{"compound": "zinc blende gallium(III) phosphide", "method": "r2SCAN", "volume [Å³/atom]": 20.3, "measured": "volume = 20.24 Å³/atom (diffraction)"}
{"compound": "orthorhombic W5Ir", "space_group": "Cmmm, orthorhombic", "system": "7.5 GPa", "method": "PBEsol", "volume [Å³/atom]": 15.2}
{"compound": "rhombohedral MgFeO2", "space_group": "R-3m, rhombohedral", "system": "uniaxial strain ∥ [1-100]: +3%", "method": "PET-OMat-S (machine-learned potential)", "volume [Å³/atom]": 10.3}
{"compound": "tetragonal Pb2NbSnO6", "space_group": "I4/m, tetragonal", "method": "r2SCAN", "remark": "doubtful: two programs disagree under PBEsol", "volume [Å³/atom]": 13.7}
{"compound": "AgLiTaNbO6", "space_group": "R3", "method": "PBE", "volume [Å³/atom]": 12.0}
{"compound": "willemite-II silicon nitride", "space_group": "I-43d, cubic", "method": "PET-OMAD-S+D3(BJ) (machine-learned potential)", "volume [Å³/atom]": 9.5, "measured": "Si3N4 (P63/m): volume = 10.39 Å³/atom (200 K, diffraction)"}
{"compound": "NbWMo2", "space_group": "Cmm2", "system": "-3% uniaxial strain along [100]", "method": "PET-OMat-S (machine-learned potential)", "volume [Å³/atom]": 16.2}
{"compound": "orthorhombic TiIrSi2", "space_group": "Pmmm, orthorhombic", "method": "PBEsol", "volume [Å³/atom]": 13.5}
{"compound": "tetragonal Co4Hf4Ge7", "space_group": "I4/mmm, tetragonal", "system": "+1% (001) biaxial strain", "method": "PET-OMat-S (machine-learned potential)", "volume [Å³/atom]": 15.3}
{"compound": "alpha-Mg3Bi2", "space_group": "P-3m1", "method": "PBEsol", "volume [Å³/atom]": 27.5}
{"compound": "fcc Ir", "space_group": "Fm-3m", "method": "r2SCAN", "volume [Å³/atom]": 14.3, "measured": "volume = 14.15 Å³/atom (diffraction)"}
{"compound": "Lu2PtCoC2", "space_group": "Pmmm", "method": "PBEsol", "volume [Å³/atom]": 14.7}
{"compound": "Cd3B2Ge3C2", "space_group": "P-6m2", "system": "at 3 GPa", "method": "PET-OMat-S (machine-learned potential)", "volume [Å³/atom]": 15.4}
{"compound": "cubic BaSrZr2O6", "space_group": "Fm-3m, cubic", "system": "+1.6% (111) biaxial strain", "method": "PET-MAD-S 1.6 (machine-learned potential)", "volume [Å³/atom]": 14.8}
{"compound": "tetragonal CaPbAl4Se8", "space_group": "P422, tetragonal", "method": "PBE", "volume [Å³/atom]": 26.4}
{"compound": "tetragonal Ba-122", "method": "PET-OMAD-S (machine-learned potential)", "volume [Å³/atom]": 18.9, "measured": "volume = 20.43 Å³/atom (293 K, diffraction)"}
{"compound": "monoclinic ordered Ta0.5Nb0.5P", "space_group": "C2/m, monoclinic", "method": "LDA", "volume [Å³/atom]": 15.8}
{"compound": "Mg2SSe", "space_group": "P-4m2", "system": "-1% uniaxial strain along [110]", "method": "CHGNet 0.3.0 (machine-learned potential)", "volume [Å³/atom]": 25.1}
{"compound": "monoclinic GeSi2N4", "space_group": "Cc, monoclinic", "system": "uniaxial strain ∥ [001]: -2%", "method": "GFN1-xTB (tight binding)", "volume [Å³/atom]": 10.8}
{"compound": "cubic LuAuSn", "space_group": "F-43m, cubic", "method": "PBEsol+SOC", "volume [Å³/atom]": 23.4, "measured": "volume = 23.58 Å³/atom (diffraction)"}
{"compound": "cubic lithium bismuthide", "method": "LDA", "volume [Å³/atom]": 17.6}
{"compound": "monoclinic Cu2InAlO4", "space_group": "C2/m, monoclinic", "system": "+0.5% (001) biaxial strain", "method": "SevenNet-0 (machine-learned potential)", "volume [Å³/atom]": 12.3}
{"compound": "rhombohedral ordered Hf0.5Zr0.5C", "space_group": "R-3m, rhombohedral", "method": "PBEsol", "volume [Å³/atom]": 12.5}
{"compound": "tetragonal Tb2FeIr5B2", "space_group": "P4/mbm, tetragonal", "method": "PBE", "volume [Å³/atom]": 14.6}
{"compound": "InBP2", "space_group": "R3m", "system": "-3.6% biaxial strain in the (0001) plane", "method": "LDA", "volume [Å³/atom]": 16.7}
{"compound": "monoclinic MoSTe", "space_group": "Cm, monoclinic", "method": "PBE+D3(BJ)", "volume [Å³/atom]": 21.1}
{"compound": "cubic ordered HgSe0.25Te0.75", "space_group": "P-43m, cubic", "method": "Stillinger-Weber (force field)", "volume [Å³/atom]": 32.2}
{"compound": "alpha-sodium aluminum hydride", "method": "r2SCAN", "volume [Å³/atom]": 11.1, "measured": "volume = 11.92 Å³/atom (diffraction)"}
{"compound": "hexagonal ZnAl2GeO6", "space_group": "P-6m2, hexagonal", "system": "3 GPa", "method": "LDA", "volume [Å³/atom]": 9.8}
{"compound": "B2 HfCo", "system": "12 GPa", "method": "PBEsol", "remark": "not the ground state", "volume [Å³/atom]": 14.1, "measured": "HfCo (Pm-3m) at ambient pressure: volume = 15.84 Å³/atom (diffraction)"}
{"compound": "Ti2AlN3", "space_group": "P-3m1", "system": "at 8 GPa", "method": "r2SCAN+rVV10", "volume [Å³/atom]": 8.9}
{"compound": "tetragonal MgGd2Ge2", "space_group": "P4/mbm, tetragonal", "method": "SevenNet-0 (machine-learned potential)", "volume [Å³/atom]": 23.2, "measured": "volume = 22.77 Å³/atom (diffraction)"}